DFT results

VCo2Si6 in P-3m1; LDA; density of states within about 0.2 eV of the Fermi energy: 0.392 states/eV per atom
Ti3AlC in Pm-3m; MS2; density of states within about 0.2 eV of the Fermi energy: 0.543 states/eV per atom
Co3PdGeSi3 in R3, -1.2% uniaxial strain along [0001]; PBE; density of states within about 0.2 eV of the Fermi energy: 0.437 states/eV per atom; E_strained − E_unstrained: 1.185 meV/atom; applied uniaxial stress (σ > 0 for tension): -2.574 GPa
CoAl in Pm-3m, on the lattice of RuAl; AM05; density of states within about 0.2 eV of the Fermi energy: 0.588 states/eV per atom; mean Fermi velocity ⟨v_F⟩: 2.762 10⁵ m/s; highest spin moment of any atom: 0.000 μ_B
CoPd in R-3m; PBEsol; density of states within about 0.2 eV of the Fermi energy: 1.161 states/eV per atom; mean Fermi velocity ⟨v_F⟩: 3.403 10⁵ m/s; spin polarization around the Fermi energy: -74.64 %; highest spin moment of any atom: 1.964 μ_B [observed: CoPd (alloy, Fm-3m): ordered moment 2 μB (for Co, neutron diffuse scattering)]
RuCoNiSi6 in P3m1; AM05; density of states within about 0.2 eV of the Fermi energy: 0.361 states/eV per atom
FePt2Ni in P4/mmm; vdW-DF-C09; density of states within about 0.2 eV of the Fermi energy: 0.850 states/eV per atom; mean Fermi velocity ⟨v_F⟩: 3.478 10⁵ m/s; spin polarization around the Fermi energy: -54.18 %; highest spin moment of any atom: 3.218 μ_B
FeAs in P6_3/mmc; PBEsol (remark: not the ground state); density of states within about 0.2 eV of the Fermi energy: 0.973 states/eV per atom; mean Fermi velocity ⟨v_F⟩: 3.022 10⁵ m/s; spin polarization around the Fermi energy: -36.81 %; highest spin moment of any atom: 1.105 μ_B [observed: FeAs (MnP type, Pnma): ordered moment 0.5 μB (for Fe, double-helical spin order)]
Li2ZrMoO4 in P-6m2; PBEsol; density of states within about 0.2 eV of the Fermi energy: 0.653 states/eV per atom
NaMoO3 in R-3c, +1% biaxial strain in the (0001) plane, other dimensions held; LDA (remark: doubtful: the cell may not be fully relaxed); density of states within about 0.2 eV of the Fermi energy: 0.206 states/eV per atom; E_strained − E_unstrained: 3.598 meV/atom; average in-plane stress (tensile positive): 1.258 GPa
TiYO3 in P3m1, at 10 GPa; PBEsol; density of states within about 0.2 eV of the Fermi energy: 0.402 states/eV per atom; spin polarization around the Fermi energy: 84.53 %; highest spin moment of any atom: 0.826 μ_B [observed: TiYO3 (Pnma) at ambient pressure: ordered moment 0.753 μB (for Ti, 2 K, neutron powder diffraction)]
PtNiGe2 in Pmc2_1, +2.4% biaxial strain in the (001) plane; SCAN; density of states within about 0.2 eV of the Fermi energy: 0.316 states/eV per atom
PbGeSi4 in P3m1; RPBE (remark: doubtful); density of states within about 0.2 eV of the Fermi energy: 0.099 states/eV per atom
Sn5C3 in P-43m; LDA; density of states within about 0.2 eV of the Fermi energy: 0.241 states/eV per atom
Nb2SiN in P4/mmm; PBE; density of states within about 0.2 eV of the Fermi energy: 0.618 states/eV per atom; mean Fermi velocity ⟨v_F⟩: 5.432 10⁵ m/s
L12 ZnPt3, on the lattice of MnPt3; r2SCAN; density of states within about 0.2 eV of the Fermi energy: 0.812 states/eV per atom; mean Fermi velocity ⟨v_F⟩: 4.724 10⁵ m/s
NiFe in P4/nmm, -1% biaxial strain in the (110) plane; PBEsol; density of states within about 0.2 eV of the Fermi energy: 0.919 states/eV per atom; mean Fermi velocity ⟨v_F⟩: 3.009 10⁵ m/s; spin polarization around the Fermi energy: -39.76 %; highest spin moment of any atom: 2.509 μ_B [observed: unstrained Fe0.5Ni0.5 (alloy, Fm-3m): ordered moment 2.54 μB (single crystal, for Fe, 300 K, disordered, neutron scattering)]
TaMoS3Se in P3m1; PBE+D3(BJ); density of states within about 0.2 eV of the Fermi energy: 0.410 states/eV per atom
ZnTiCTe in R3m; revPBE (remark: doubtful); density of states within about 0.2 eV of the Fermi energy: 0.120 states/eV per atom
ordered Hf0.4Ti0.6N in R-3m, +2% biaxial strain in the (0001) plane, other dimensions held; PBE; density of states within about 0.2 eV of the Fermi energy: 0.424 states/eV per atom; E_strained − E_unstrained: 15.04 meV/atom; average in-plane stress (tensile positive): 11.29 GPa
HfZr2CN2 in Immm; PBE; density of states within about 0.2 eV of the Fermi energy: 0.273 states/eV per atom
Cu3Fe2Ni5 in P4/mmm; PBEsol; density of states within about 0.2 eV of the Fermi energy: 1.049 states/eV per atom; spin polarization around the Fermi energy: -56.99 %; highest spin moment of any atom: 2.847 μ_B
TaMoCo6 in P4/mmm, at 2.5 GPa; PBEsol; density of states within about 0.2 eV of the Fermi energy: 0.925 states/eV per atom
CoPd3Ni2Si3 in I-4m2; LDA; density of states within about 0.2 eV of the Fermi energy: 0.668 states/eV per atom